Simulation summary

| Compound | Symmetry | System | Method | Remark | Result | expt. |
|---|---|---|---|---|---|---|
| tetragonal NaGaGeSe<sub>4</sub> | I-4, no. 82 | - | DFT-r2SCAN | - | ε<sub>s</sub> 8 | - |
| LiRhSe2 | P-3m1 | - | EV93 | doubtful | ⟨ε<sub>∞</sub>⟩ 16.54; directionally averaged long-wavelength refractive index 4.067 | - |
| trigonal Ti<sub>2</sub>Sn<sub>3</sub>S<sub>4</sub>Se<sub>6</sub> | P3m1, no. 156 | - | r2SCAN+rVV10 | - | E<sub>f</sub> -0.8 eV per atom | - |
| monoclinic Hf<sub>2</sub>N<sub>2</sub>AtBr | C2/c, no. 15 | - | r2SCAN+D3(BJ) | - | D<sub>calc</sub> 7.909 g cm⁻³; average nearest-neighbor distance ⟨d<sub>NN</sub>⟩ 2.377 angstrom; a-axis length 7.290 angstrom; b lattice parameter 19.00 angstrom; c 5.476 angstrom; β (conventional cell) 131.6 deg | - |
| tetragonal Nb<sub>4</sub>CuGa | I422, no. 97 | - | r2SCAN-L | - | DOS within ~0.2 eV of E<sub>F</sub> 0.828 states/eV per atom | - |
| orthorhombic VRuIrPt | Pmmm, no. 47 | at the lattice parameters of VFeIrPt | r2SCAN-L | - | DOS within ~0.2 eV of E<sub>F</sub> 0.611 states/eV per atom; average electron speed at the Fermi level 4.492 10⁵ m/s | - |
| monoclinic Cs<sub>2</sub>Rb<sub>4</sub>OTe<sub>2</sub> | C2/m, no. 12 | - | LDA (VWN) | doubtful | direction-averaged hole mass m<sub>h</sub> (harmonic mean) 3.293 mₑ | - |
| SrHg2Sn2 | I4/mmm | - | DFT-r2SCAN | - | DOS within ~0.2 eV of E<sub>F</sub> 0.261 states/eV per atom | - |
| tetragonal Mg<sub>4</sub>ZnO<sub>5</sub> | I4/m, no. 87 | biaxial ε<sub>∥</sub> = +0.5%, (100) plane | rigid-ion Morse (force field) | - | cell volume per atom 9 Å³/atom | - |
| hexagonal ScTiB<sub>4</sub> | P6/mmm, no. 191 | - | DFT-PBEsol | - | cell volume per atom 9 Å³/atom | - |
| orthorhombic scandium disilicide | Cmcm, no. 63 | - | r2SCAN+SOC | - | cell volume per atom 17 Å³/atom | ScSi2 (P6/mmm): volume = 15.02 Å³/atom (diffraction) |
| rhombohedral Hf<sub>2</sub>Ti<sub>3</sub>Pt | R-3m, no. 166 | - | DFT-r2SCAN | - | lowest zone-center optical phonon frequency (negative if imaginary) 72.71 1/cm | - |